Q: What does r2SCAN+D3(BJ) give for MgGeO2 (I4mm)?
A: The atomic volume is 14 Å³/atom.

Task: estimate the r2SCAN meta-GGA result for double perovskite Sr2YNbO6 (8 GPa).
Answer: atomic volume 13 Å³/atom
As measured, Sr2YNbO6 (P21/c) at ambient pressure has a volume of 14.05 Å³/atom (293 K, diffraction).

Q: What does HSE06+D3(BJ) give for C10H12O8 (P-1) (4.5 GPa)?
A: The atomic volume is 8 Å³/atom.
In the lab, C10H12O8 (P-1) at ambient pressure shows a volume of 9.75 Å³/atom (110 K, diffraction).

Task: estimate the DFT (PBEsol) result for Li2SrCrO4 (I-42m).
Answer: atomic volume 12 Å³/atom

Q: What does DFT (PBEsol) give for TiNb4 (I4/m)?
A: The atomic volume is 17 Å³/atom.

Task: estimate the DFT-LDA result for Mn3Ga (P6_3/mmc).
Answer: atomic volume 11 Å³/atom

Q: What does revTPSS give for RbNiO6I (P312) (at 1.5 GPa)?
A: The atomic volume is 15 Å³/atom.

Q: What does SevenNet-l3i5 (machine-learned potential) give for CsMg2Be2As3 (Pmmm)?
A: The atomic volume is 24 Å³/atom.

Q: What does r2SCAN meta-GGA give for Sc2FeGa4Sn2 (I4/mmm)?
A: The atomic volume is 19 Å³/atom.

Q: What does rev-vdW-DF2 give for ordered Mg0.25Cd0.5Zn0.25O (Pmm2)?
A: The atomic volume is 13 Å³/atom.

Task: estimate the PET-OMat-S (machine-learned potential) result for CaMn2Sb2 (P-3m1) ((0001)-plane biaxial strain: +1%) (remark: not the ground state; doubtful: it relaxed to a cell whose proportions differ from the given one's by over 8%).
Answer: atomic volume 27 Å³/atom

Task: estimate the r2SCAN meta-GGA result for CrPt2Sn (Fm-3m) (remark: not the ground state).
Answer: atomic volume 17 Å³/atom

Q: What does DFT-LDA give for ordered PbSe0.5Te0.5 (P4/nmm)?
A: The atomic volume is 30 Å³/atom.

Task: estimate the PET-OMat-S (machine-learned potential) result for Cu3PSe4 (Pmn2_1).
Answer: atomic volume 21 Å³/atom
In experiments on it, the volume is 20.39 Å³/atom (diffraction).

Task: estimate the SevenNet-l3i5 (machine-learned potential) result for Ca4Ag3Ge (R-3m) (uniaxial strain ∥ [11-20]: +1.6%).
Answer: atomic volume 26 Å³/atom

Task: estimate the r2SCAN meta-GGA result for KSnH (P2_1/m).
Answer: atomic volume 27 Å³/atom

Q: What does HSE06 hybrid DFT give for In4BiS3 (I4/mmm) (3 GPa)?
A: The atomic volume is 23 Å³/atom.

Q: What does r2SCAN meta-GGA give for Hg3SeTe2 (I-4m2) (6 GPa)?
A: The atomic volume is 30 Å³/atom.

Task: estimate the MACE-MPA-0 (machine-learned potential) result for rocksalt CrC ((001)-plane biaxial strain: -1%).
Answer: atomic volume 8 Å³/atom

Task: estimate the PET-MAD-S 1.6 (machine-learned potential) result for ZrIrSn (P-62m).
Answer: atomic volume 19 Å³/atom
Experimentally, it has a volume of 18.88 Å³/atom (diffraction).

Task: estimate the r2SCAN meta-GGA result for Ni2V2Si3Ge (P4mm).
Answer: atomic volume 12 Å³/atom

Task: estimate the r2SCAN meta-GGA result for ordered Cu2Sn0.5Ge0.5Te3 (Cm).
Answer: atomic volume 28 Å³/atom

Task: estimate the PET-OMat-S (machine-learned potential) result for Os2Ni9As (P4/mmm).
Answer: atomic volume 12 Å³/atom

Task: estimate the r2SCAN meta-GGA result for Cu3Pd3In2SnSb (Pm) (+1.5% biaxial strain in the (001) plane).
Answer: atomic volume 18 Å³/atom

Q: What does r2SCAN meta-GGA give for HfVO4 (C2/m) ((001)-plane biaxial strain: +1.6%)?
A: The atomic volume is 13 Å³/atom.

Task: estimate the r2SCAN meta-GGA result for Mo2RhNi (Pmmn) ((001)-plane biaxial strain: +0.75%).
Answer: atomic volume 14 Å³/atom

Task: estimate the DFT (PBEsol) result for Nb2Co3Al (P4/mmm).
Answer: atomic volume 13 Å³/atom

Q: What does PET-OMat-S (machine-learned potential) give for Ta2W4Mo (R-3m) (uniaxial strain ∥ [0001]: +2.4%)?
A: The atomic volume is 17 Å³/atom.

Task: estimate the PET-OMat-S (machine-learned potential) result for W5Al2C3 (R-3m).
Answer: atomic volume 13 Å³/atom

Q: What does rVV10 give for C8H7NO2 (P21) (at 1 GPa)?
A: The atomic volume is 9 Å³/atom.
Experimentally, C8H7NO2 (P21) at ambient pressure has a volume of 9.86 Å³/atom (110 K, diffraction).

Q: What does DFT (PBEsol) give for AgCuAu2Sn2 (Immm) (uniaxial strain ∥ [100]: -2%)?
A: The atomic volume is 19 Å³/atom.

Task: estimate the rev-vdW-DF2 result for ordered SnSe1.5Te0.5 (P3m1).
Answer: atomic volume 27 Å³/atom